Calculated properties

DFT-PBE predicts that monoclinic Y2GeSiO7 in Cm, No. 8 (-1.5% strain applied along the [001] axis) has an energy relative to the unstrained cell of 1.137 meV/atom and a uniaxial stress, positive in tension of -1.598 GPa.

PET-MAD-S 1.6 (machine-learned potential) gives FeSi-type RuSi in P213 (+3% biaxial strain in the (001) plane) a lowest optical phonon at the zone centre (negative if imaginary) of 126.6 cm⁻¹.

DFT-PBEsol gives ScBP2 in C2/m a formation energy of -0.68 eV per atom.

PBE+D3(BJ) predicts that rhombohedral Sb2Se3 in R-3m, No. 166 has a bulk modulus of 41 GPa. In experiments on Sb2Se3 (Pnma), the bulk modulus is 30 GPa (powder, pressure-volume equation of state).

DFT-PBE gives ZnSnO3 in R3c (+1% biaxial strain in the (0001) plane) a lowest optical phonon at the zone centre (negative if imaginary) of 98.71 cm⁻¹.

DFT-PBEsol gives triclinic GaScGeSiO7 in P1, No. 1 (biaxially strained by -2% in the (001) plane) an electron effective mass of 0.45 electron masses.

WC predicts that monoclinic Zr2HfN3 in P21/m, No. 11 has a density of states within about 0.4 eV of the Fermi level of 0.306 states/eV per atom and an energy relative to the P2/m order of -4.383 meV/atom.

PBE+U gives Ag6Ni6MnO14 in R-3 a magnetic moment of 0.33 μB per atom.

WC predicts that GaAl2PAs2 in P3m1 has a theoretical band gap of 1.22 eV.

PET-OMat-S (machine-learned potential) gives tetragonal AlV2 in P42/mnm, No. 136 (biaxially strained by -3.6% in the (001) plane) a volume of 13.5 Å³ per atom.

DFT-PBE predicts that B2 RuTi in Pm-3m, No. 221 has a volume of 14.6 Å³ per atom. As measured, it has a volume of 14.42 Å³/atom (diffraction).

TPSS gives Hf4CN3 in Cmmm (on the lattice of Ti4CN3) a density of states within about 0.2 eV of the Fermi level of 0.203 states/eV per atom.

DFT-PBE gives monoclinic AlScGaInO6 in Cm, No. 8 (biaxially strained by -1.5% in the (001) plane) (remark: doubtful) a hole mass (harmonic mean over directions) of 4.211 m_e.

DFT-PBEsol gives triclinic AgLuAs4O12 in P-1, No. 2 a density of 5.090 g/cm³, a mean distance to the nearest neighbour of 1.747 Å, a lattice constant a of 5.572 Å, a lattice constant b of 6.561 Å, a lattice constant c of 7.555 Å and a mean distance from the As site to its 5 nearest neighbours of 1.824 Å.

DFT-r2SCAN predicts that monoclinic In2O3 in C2/m, No. 12 has a shortest distance from In to its first shell of neighbours of 2.063 Å and a longest distance from In to its first shell of neighbours of 2.308 Å.

DFT-PBE predicts that DyCo8NiSi2 in I41/amd has a formation energy of -0.34 eV per atom.